First-principles data

formula; space group; case; theory; remark; result; lab value
TiCo5S6; P-31m; -; PBEsol+SOC; doubtful: it includes the strain energy of another functional's geometry; energy of mixing from TiS and CoS in the P63/mmc structure 25.27 meV/atom; -
SrCaNBr; R3m, rhombohedral; -; HSE06 hybrid DFT; -; calculated band gap 3.2 eV; -
WAs2; C2/m; +3% uniaxial strain along [010], other dimensions held; HSE06 hybrid DFT; -; lowest optical phonon at the zone centre (negative if imaginary) 118.5 cm⁻¹; -
cadmium mercury zinc sulfide (CdHgZn2S4); P-42m, tetragonal; +5.4% shear strain between [110] and [001]; r2SCAN meta-GGA; without LO-TO splitting; highest zone-center phonon 306 cm⁻¹; -
sodium palladium oxide (Na2Pd3O4); Immm, orthorhombic; +2% uniaxial strain along [001]; HSE06 hybrid DFT; -; "lattice constant a 3.034 Å; lattice constant b 5.434 Å; lattice constant c 13.54 Å; density 6.386 g/cm³; mean distance to the nearest neighbour 2.102 Å; shortest distance from Na to its first shell of neighbours 2.353 Å"; unstrained Na2Pd3O4 (orthorhombic, Immm): density 6.49 g/cm³ (X-ray density, X-ray diffraction)
Mg2La2Ag2Si3Ge; C2; -; HISS+SOC; -; volume 21 Å³ per atom; -
barium calcium magnesium telluride (BaCaMgTe3); Cmcm, orthorhombic; +3% biaxial strain in the (100) plane; r2SCAN meta-GGA; -; volume 37 Å³ per atom; -
La2Pt2IBr; C2/m, monoclinic; -; rev-vdW-DF2; -; formation energy -1.5 eV per atom; -
BaSrPdGa intermetallic; R3m, rhombohedral; -; HSE06 hybrid DFT; -; "density of states within about 0.2 eV of the Fermi level 0.839 states/eV per atom; mean Fermi velocity 3.952 10⁵ m/s; shear modulus (Hill average) 3.88 GPa; Young's modulus (Hill average) 10.88 GPa; elastic constant C11 35.95 GPa; elastic constant C12 28.44 GPa"; -
Co2Pt2NiAl intermetallic; P4mm, tetragonal; -; DFT (PBEsol); -; "density of states within about 0.2 eV of the Fermi level 0.971 states/eV per atom; spin polarisation near the Fermi level -43.01 %; shear modulus (Hill average) 102.7 GPa; Young's modulus (Hill average) 267.2 GPa; elastic constant C11 389.1 GPa; elastic constant C12 118.5 GPa"; -
Ta2NbPt intermetallic; P4/mmm, tetragonal; -; PET-OMat-S (machine-learned potential); -; "elastic constant C44 56.26 GPa; Poisson's ratio (Hill average) 0.374; longitudinal speed of sound in a polycrystal 4.247 km/s; transverse speed of sound in a polycrystal 1.904 km/s; elastic Debye temperature 246.7 K"; -
indium sulfide (In2S3); Imm2, orthorhombic; +1% uniaxial strain along [100]; HSE06 hybrid DFT; -; calculated smallest direct gap 1.952 eV; unstrained In2S3 (β, I41/amd): smallest direct gap 2.03 eV (300 K, optical)
Sc3Al intermetallic; Pm-3m, cubic; -; HSE06 hybrid DFT; -; "density of states within about 0.2 eV of the Fermi level 1.095 states/eV per atom; mean Fermi velocity 3.375 10⁵ m/s"; -
copper hafnium phosphide (Cu2HfP2); P-3m1, trigonal; -; HSE06 hybrid DFT; without LO-TO splitting; highest zone-center phonon 351 cm⁻¹; -
Mo3Rh2Co; P-6m2; at 4 GPa; DFT-LDA; -; "density of states within about 0.2 eV of the Fermi level 0.993 states/eV per atom; spin polarisation near the Fermi level -5.47 %; largest spin moment on one atom 0.357 μB"; -
scandium germanide (ScGe); Cmcm, orthorhombic; +1.6% biaxial strain in the (001) plane; PET-MAD-S 1.6 (machine-learned potential); -; lowest optical phonon at the zone centre (negative if imaginary) 108.7 cm⁻¹; -
Cs2BaCaZnSe4; Cm, monoclinic; -; HSE06 hybrid DFT; doubtful: it includes the strain energy of another functional's geometry; energy of mixing from Cs2BaZn2Se4 and Cs2BaCa2Se4 in the C2/m structure 6.546 meV/atom; -
Sc2Co3Ga intermetallic; R-3m, rhombohedral; at 5 GPa; HSE06 hybrid DFT; -; lowest optical phonon at the zone centre (negative if imaginary) 103.5 cm⁻¹; -
CePdBi intermetallic; P63/mmc, hexagonal; on the lattice of CePdSb; HISS; -; "density of states within about 0.2 eV of the Fermi level 0.207 states/eV per atom; spin polarisation near the Fermi level 62.23 %; largest spin moment on one atom 1.015 μB"; -
lithium beryllium phosphide (LiBeP); R-3m, rhombohedral; -; PET-OMAD-S (machine-learned potential); -; volume 13 Å³ per atom; LiBeP (P4/nmm): volume 13.15 Å³/atom (diffraction)
calcium lanthanum niobium oxide (Ca2LaNbO6); C2/m, monoclinic; -; r2SCAN meta-GGA; -; "mean electronic relative permittivity 4.324; long-wavelength refractive index (mean over directions) 2.079"; -
tantalum silicide (TaSi); Pnma, orthorhombic; -; optB88-vdW; -; calculated band gap 0.0 eV; -
W3MoS2Se6; P3m1, trigonal; +1.5% biaxial strain in the (0001) plane; rVV10; without LO-TO splitting; highest zone-center phonon 391 cm⁻¹; -
NaInSnF6; P312; -; LDA (VWN); -; calculated band gap 3.3 eV; -
calcium scandium oxide (Ca4Sc6O13); I-43m, cubic; -; HSE12s; -; "Poisson's ratio (Hill average) 0.367; longitudinal speed of sound in a polycrystal 6.525 km/s; transverse speed of sound in a polycrystal 2.993 km/s; elastic Debye temperature 384.5 K"; -
GaAl3N3P; Amm2, orthorhombic; -; DFT (PBEsol); -; lowest optical phonon at the zone centre (negative if imaginary) 92.31 cm⁻¹; -
In2Ga2S3Te; Cm; -; r2SCAN+D3(BJ); -; mean distance from S to its 3 nearest neighbours 2.458 Å; -
ZnO; F-43m; +1.5% uniaxial strain along [001]; HSE06 hybrid DFT; -; calculated smallest direct gap 2.197 eV; unstrained ZnO (zinc blende, F-43m): band gap 3.27 eV
BaNi2Pb2O7; I4/mmm; on the lattice of BaNi2Sn2O7; r2SCAN meta-GGA; -; "mean distance to the nearest neighbour 2.146 Å; mean distance from the Pb site to its 6 nearest neighbours 2.085 Å"; -
lithium thallium chloride (LiTlCl2); Cmcm, orthorhombic; -1.5% biaxial strain in the (010) plane; CHGNet 0.3.0 (machine-learned potential); -; "energy relative to the unstrained cell 0.643 meV/atom; mean in-plane stress, positive in tension -0.262 GPa"; -
ScZrSi2As2; P4mm; -; PET-MAD-S 1.6 (machine-learned potential); -; "shear modulus (Hill average) 32.92 GPa; Young's modulus (Hill average) 88.71 GPa; elastic constant C11 184.5 GPa; elastic constant C12 53.91 GPa; elastic constant C13 65.43 GPa; elastic constant C33 137.5 GPa"; -
Mg2Hg3OTe4; R3m; -; DFT (PBEsol); -; lowest optical phonon at the zone centre (negative if imaginary) -134.0 cm⁻¹; -